{"compound": "tetragonal As2 Ca1 K2 Mg1", "space_group": "P-4m2", "method": "DFT (PBEsol)", "bulk modulus B [GPa]": 27}
{"compound": "cubic Ba1 O6 Pb1 W2", "space_group": "Fm-3m", "method": "HSE06 hybrid DFT", "atomic volume [Å3/atom]": 12.9}
{"compound": "tetragonal Ni1 Si1 Sr1", "space_group": "P4/nmm", "system": "ε_biax = -0.5% in the (001) plane", "method": "HSE06 hybrid DFT", "atomic volume [Å3/atom]": 23.4}
{"compound": "orthorhombic As1 Au1 K1 Rb1", "space_group": "Amm2", "method": "OFR2", "remark": "doubtful", "direction-averaged hole mass mh (harmonic mean) [m0]": 1.594}
{"compound": "rhombohedral ordered Mg₀.₅Zn₀.₅O", "space_group": "R-3m", "method": "rigid-ion Morse (force field)", "atomic volume [Å3/atom]": 9.3}
{"compound": "rhombohedral Al3 B4 N7", "space_group": "R3m", "system": "pressure: 10 GPa", "method": "HSE06 hybrid DFT", "theoretical Eg (direct) [eV]": 5.444}
{"compound": "hexagonal Ag1 Ca1 Sb1", "space_group": "P6₃mc", "method": "PET-OMAD-S (machine-learned potential)", "GH [GPa]": 32.15, "Hill-averaged Young's modulus [GPa]": 81.00, "C11 [GPa]": 109.9, "C12 [GPa]": 56.48, "C13 [GPa]": 25.86, "C33 [GPa]": 83.24}
{"compound": "cubic In2 O1 Ti6", "space_group": "Fm-3m", "method": "r2SCAN meta-GGA", "bulk modulus B [GPa]": 135}
{"compound": "trigonal As2 Au2 Ca1 La1", "space_group": "P-3m1", "method": "DFT-LDA", "E_form [eV atom⁻¹]": -0.97}
{"compound": "rhombohedral F3 O3 Rb3 Te1", "space_group": "R3", "method": "DFT (PBEsol)", "atomic volume [Å3/atom]": 19.0}
{"compound": "monoclinic O6 Sn1 Sr2 Zr1", "space_group": "C2/m", "method": "MACE-MPA-0 (machine-learned potential)", "remark": "without LO-TO splitting", "highest Γ-point phonon frequency [1/cm]": 716}
{"compound": "hexagonal As2 Ba2 Cu1 Li1", "space_group": "P-6m2", "method": "r2SCAN meta-GGA", "E_form [eV atom⁻¹]": -1.04}
{"compound": "monoclinic ordered GaSb₀.₅As₀.₅", "space_group": "Cm", "method": "HSE06 hybrid DFT", "atomic volume [Å3/atom]": 25.9}
{"compound": "VHfWC3", "space_group": "P-3m1", "method": "r2SCAN meta-GGA", "density ρ [g/cc]": 11.82, "mean nearest-neighbour distance [Å]": 2.166, "lattice parameter along the a axis [Å]": 3.103, "cell length c [Å]": 15.14, "average distance from the W site to its 6 nearest neighbors [Å]": 2.180}
{"compound": "tetragonal ordered Na₀.₅Li₁.₅Te", "space_group": "P-4m2", "method": "PET-MAD-S 1.6+D3(BJ) (machine-learned potential)", "remark": "without LO-TO splitting", "highest Γ-point phonon frequency [1/cm]": 360}
{"compound": "SnY3C", "space_group": "Pm-3m", "method": "r2SCAN-L", "E_form [eV atom⁻¹]": -0.76}
{"compound": "triclinic Bi1 Br3 Cl3 Cs1 Hg1", "space_group": "P1", "system": "constrained to the RbHgBiBr₃Cl₃ lattice", "method": "DFT (PBEsol)", "remark": "without LO-TO splitting", "highest Γ-point phonon frequency [1/cm]": 239}
{"compound": "Pb3Zn3SeTe5", "space_group": "P3m1", "system": "at 1.5 GPa", "method": "r2SCAN meta-GGA", "remark": "without LO-TO splitting", "highest Γ-point phonon frequency [1/cm]": 200}
{"compound": "orthorhombic Al3 Rh1 Ru2", "space_group": "Cmmm", "method": "DFT-LDA", "E_form [eV atom⁻¹]": -0.81}
{"compound": "Cu3N", "space_group": "P6322", "system": "on the lattice of Ni3N", "method": "DFT (PBEsol)", "lowest zone-center optical phonon frequency (negative if imaginary) [1/cm]": -29.09}
{"compound": "TiTa2Nb2", "space_group": "C2/m", "method": "DFT (PBEsol)", "density of electronic states g(E) within roughly 0.2 eV on either side of the Fermi level [states/eV per atom]": 1.550, "GH [GPa]": 46.86, "Hill-averaged Young's modulus [GPa]": 129.2, "polycrystalline Poisson's ratio ν (Hill average)": 0.378, "vL (polycrystal) [km s⁻¹]": 4.586, "polycrystalline shear wave velocity [km s⁻¹]": 2.028}
{"compound": "black orthorhombic caesium lead triiodide", "system": "ε_biax = -1% in the (001) plane", "method": "DD-RSH-CAM", "theoretical energy band gap [eV]": 3.81}
{"compound": "cubic Co2 Nb1 Pt1", "space_group": "Fm-3m", "method": "SevenNet-0 (machine-learned potential)", "lowest zone-center optical phonon frequency (negative if imaginary) [1/cm]": 63.81}
{"compound": "monoclinic strontium orthogermanate", "space_group": "P2₁/m", "method": "r2SCAN meta-GGA", "theoretical energy band gap [eV]": 4.39}
{"compound": "Mn2Co4Al3In3", "space_group": "I4/mmm", "method": "r2SCAN+rVV10", "theoretical energy band gap [eV]": 0.00}
{"compound": "BeS", "space_group": "P42/mnm", "system": "+0.5% uniaxial strain along [001]", "method": "DD-r2SCANH", "theoretical energy band gap [eV]": 4.92, "experiment": "unstrained BeS (F-43m): band gap = 5.5 eV"}
{"compound": "orthorhombic Ag1 Ti1", "space_group": "Pmma", "system": "ε_biax = +2.4% in the (010) plane", "method": "HSE06 hybrid DFT", "atomic volume [Å3/atom]": 17.8, "experiment": "unstrained Ag1 Ti1 (P4/mmm): volume = 17.17 Å³/atom (diffraction)"}
{"compound": "rhombohedral F6 Fe1 Fr1", "space_group": "R-3m", "method": "r2SCAN+SOC", "theoretical energy band gap [eV]": 2.24}
{"compound": "NaAgHgGeSSe3", "space_group": "P1", "system": "+1% biaxial strain in the (010) plane", "method": "DSH+SOC", "theoretical energy band gap [eV]": 1.52}
{"compound": "monoclinic ordered Hf₀.₅Ti₀.₅S₁.₅Se₀.₅", "space_group": "Cm", "method": "rVV10", "remark": "doubtful: it relaxed to a cell whose proportions differ from the given one's by over 8%", "density of electronic states g(E) within roughly 0.2 eV on either side of the Fermi level [states/eV per atom]": 0.130, "GH [GPa]": 24.66, "Hill-averaged Young's modulus [GPa]": 61.17, "C11 [GPa]": 128.1, "C12 [GPa]": 27.99, "C13 [GPa]": 11.82}
{"compound": "tetragonal Sn2 W1", "space_group": "I4/mcm", "method": "HSE06 hybrid DFT", "E_form [eV atom⁻¹]": 0.23}
{"compound": "monoclinic Br1 Cl1 H2 K4", "space_group": "P2/m", "system": "pressure: 6 GPa", "method": "r2SCAN+D3(BJ)", "atomic volume [Å3/atom]": 21.8}